Calculated properties

NbW2 (space group I4/mmm) / SevenNet-0 (machine-learned potential) / C44 36.18 GPa / ν_H 0.429 / aggregate compressional wave velocity V_P 4.515 km/s / transverse elastic wave velocity in the polycrystal 1.596 km/s / Debye temperature from elastic wave velocities 210.8 K
YAgMg (space group P-62m), fixed YAgGe cell / PET-MAD-S 1.6 (machine-learned potential) / C44 46.66 GPa / ν_H 0.370 / aggregate compressional wave velocity V_P 4.425 km/s / transverse elastic wave velocity in the polycrystal 2.012 km/s / Debye temperature from elastic wave velocities 246.1 K
ordered Ga4P2.5Sb0.5Bi (space group R3m) / PET-OMAD-S (machine-learned potential) / C44 26.04 GPa / ν_H 0.301 / aggregate compressional wave velocity V_P 4.216 km/s / transverse elastic wave velocity in the polycrystal 2.248 km/s / Debye temperature from elastic wave velocities 260.7 K
K5AgTe3 (space group P-62m) / PET-MAD-S 1.6 (machine-learned potential) / C44 0.68 GPa / ν_H 0.376
ordered PbS0.5Se0.5 (space group R-3m), fixed Sn2SSe cell / PBEsol / C44 66.98 GPa / ν_H 0.303 / aggregate compressional wave velocity V_P 3.806 km/s / transverse elastic wave velocity in the polycrystal 2.022 km/s / Debye temperature from elastic wave velocities 230.2 K
GeZnO2 (space group P3m1), fixed CdZnO2 cell / PBE / C44 -44.18 GPa
Ru (space group Fm-3m) / PBE / C44 240.3 GPa / ν_H 0.249 / aggregate compressional wave velocity V_P 6.722 km/s / transverse elastic wave velocity in the polycrystal 3.885 km/s / Debye temperature from elastic wave velocities 535.4 K; vs measured: Ru (P63/mmc): longitudinal speed of sound 6530 m/s, or 6.53 km/s, transverse speed of sound 3.668 km/s (polycrystal, 293 K), Debye temperature 555 K (compiled low-temperature limit); Ru (hcp, P63/mmc): Poisson's ratio 0.251
ordered Sc0.5Al0.5BN2 (space group P-42m) / MACE-MPA-0+D3(BJ) (machine-learned potential) / C44 84.39 GPa / ν_H 0.338 / aggregate compressional wave velocity V_P 10.01 km/s / transverse elastic wave velocity in the polycrystal 4.952 km/s / Debye temperature from elastic wave velocities 802.7 K